Calculated properties

akimotoite (MgSiO3) (R-3), +3% biaxial strain in the (11-20) plane
functional: HSE06 hybrid DFT
theoretical Eg: 7.5 eV
experiment: unstrained MgSiO3 (enstatite, Pbca): band gap 8.8 eV (300 K, normal-incidence specular reflectance)

ZrRuSi (P-62m)
functional: PET-OMat-S (machine-learned potential)
atomic volume: 16 A^3/atom
experiment: volume 15.78 Å³/atom (diffraction)

Ca4Au4AsPBi2 (P3m1)
functional: r2SCAN meta-GGA
enthalpy of formation: -0.8 eV atom⁻¹

LaMgAl4 (F-43m)
functional: DFT (PBEsol)
lowest optical phonon frequency at Γ (imaginary shown as negative): 136.4 cm^-1